Calculated properties

| Compound | Space group | Method | Calculated smallest direct gap [eV] | experiment |
|---|---|---|---|---|
| AlN | P63/mmc | GW (G0W0@PBE) | 4.020 | AlN (F-43m): smallest direct gap 5.93 eV (film, spectroscopic ellipsometry) |